YZrNb2Ge2 (space group P4mm) was studied in DFT (PBEsol), where its density of states within about 0.2 eV of the Fermi energy equals 0.740 states/eV per atom, its second-order elastic constant C11 equals 158.8 GPa, its second-order elastic constant C12 equals 161.1 GPa, its second-order elastic constant C13 equals 71.53 GPa, its second-order elastic constant C33 equals 248.6 GPa and its second-order elastic constant C44 equals 78.36 GPa.
trigonal HgS₆Te₂Zn₇ (space group P3m1) (+3% equibiaxial strain in (0001)) was studied in HSE06 hybrid DFT, where its calculated VBM–CBM gap equals 1.08 eV.
CrCu3Te4 (space group P-43m) was studied in DFT (PBEsol), where its density of states within about 0.4 eV of the Fermi energy equals 0.419 states/eV per atom, its spin polarization around the Fermi energy equals 76.25 %, its Hill-averaged shear modulus G_H equals 15.72 GPa, its VRH Young's modulus equals 40.07 GPa, its second-order elastic constant C11 equals 48.19 GPa and its second-order elastic constant C12 equals 20.30 GPa.
Within optB88-vdW, monoclinic Al₃In₄P₆Sb (space group Cm) (strained +1.5% in shear between [001] and [010]) is found to have a calculated VBM–CBM gap of 1.10 eV.
tetragonal BaN₂Ti (space group P4/nmm) was studied in RS-DDH, where its calculated VBM–CBM gap equals 1.33 eV.
rhombohedral Br₆MgMo (space group R3̄) was studied in r2SCAN meta-GGA, where its second-order elastic constant C13 equals 18.32 GPa, its second-order elastic constant C33 equals 61.04 GPa, its second-order elastic constant C44 equals 20.79 GPa, its maximum atom-resolved spin moment equals 1.751 μ_B, its Poisson's ratio ν_H in the Hill approximation equals 0.229 and its longitudinal sound speed in the polycrystalline material equals 3.394 km s⁻¹.
orthorhombic SeSn₂Te (space group Pmm2) was studied in r2SCAN meta-GGA, where its heat of formation equals -0.31 eV/atom.
In3AlAs2Sb2 (space group Cmm2) was studied in r2SCAN meta-GGA, where its frequency of the lowest Γ-point optical mode (negative values denote imaginary frequencies) equals 45.83 1/cm.
Within r2SCAN meta-GGA, tetragonal LaSnZn (space group I4/mmm) is found to have an atomic volume of 26.5 Å³/atom.
Within DFT (PBEsol), 8H-silicon carbide (space group P6₃mc) (remark: without LO-TO splitting) is found to have a maximum zone-center phonon frequency (no LO-TO splitting) of 941 1/cm. Experimentally, SiC (3-layer polytype, F-43m) has a highest zone-centre phonon of 795 cm⁻¹ (Raman).
cubic GeMg₆O₈ (space group Fm3̄m) (at p = 12 GPa) was studied in GW (G₀W₀@HSE06), where its calculated VBM–CBM gap equals 8.11 eV.
Within r2SCAN meta-GGA, hexagonal NiPRu (space group P6̄2m) is found to have a heat of formation of -0.50 eV/atom.
SnSi6C (space group P-42m) (+2.4% biaxial strain in the (001) plane) was studied in HSEsol, where its elastic strain energy equals 11.56 meV atom⁻¹ and its average in-plane normal stress (+ tensile, − compressive) equals 4.220 GPa.
Mg3Mn2HgS6 (space group P3m1) was studied in optB86b-vdW (remark: not the ground state), where its electron effective mass m* equals 0.29 m0.
Within PBEsol+SOC, rutile TaO2 (space group P42/mnm) is found to have a density of states within about 0.2 eV of the Fermi energy of 0.419 states/eV per atom.
Within DFT (PBEsol), orthorhombic Be₂N₃P (space group Cmc2₁) (at p = 5 GPa) (remark: without LO-TO splitting) is found to have a maximum zone-center phonon frequency (no LO-TO splitting) of 1033 1/cm.